| Formula | Symmetry | observed | Theory | Volume [Å³/atom] |
|---|---|---|---|---|
| FeNi₂ | Pnma | - | DFT-r2SCAN | 11.0 |
| Sc₅As₂S | Pnma | - | DFT-r2SCAN | 18.9 |
| Na₃AgCl₄ | I4/mmm | - | DFT-r2SCAN | 21.8 |
| Rb₂Pu₃TiO₁₂ | R3̄ | - | r²SCAN+U | 17.1 |
| TlCuInF₆ | Imma | - | r²SCAN+U | 17.2 |
| Er₂O₂(CN₂) | P3̄m1 | - | DFT-r2SCAN | 13.4 |
| AuICl₆ | P1̄ | - | r²SCAN+rVV10 | 27.6 |
| VAgSb | P4/nmm | - | DFT-r2SCAN | 20.6 |
| YRhAl₅ | P4/mmm | - | DFT-r2SCAN | 18.0 |
| thallous molybdate (Tl₂MoO₄) | C2 | Tl2MoO4 (P-3m1): volume 19.68 Å³/atom (350 K, diffraction) | DFT-r2SCAN | 19.5 |
| C₁₂H₁₆CdN₂O₈ | C2/m | volume 9.86 Å³/atom (293 K, diffraction) | r²SCAN+rVV10 | 9.3 |
| Cs₂KSb₂Cl₉ | P3̄m1 | - | r²SCAN+rVV10 | 31.5 |
| Y₂ZnIn | Fm3̄m | - | DFT-r2SCAN | 24.7 |
| La₂YSn₂ | P4/mbm | - | DFT-r2SCAN | 32.1 |
| Zr₃Ir₂PdAl₃ | P6̄2m | - | DFT-r2SCAN | 17.4 |
| NiSbO₂I | P2₁/m | - | r²SCAN+U+rVV10 | 20.0 |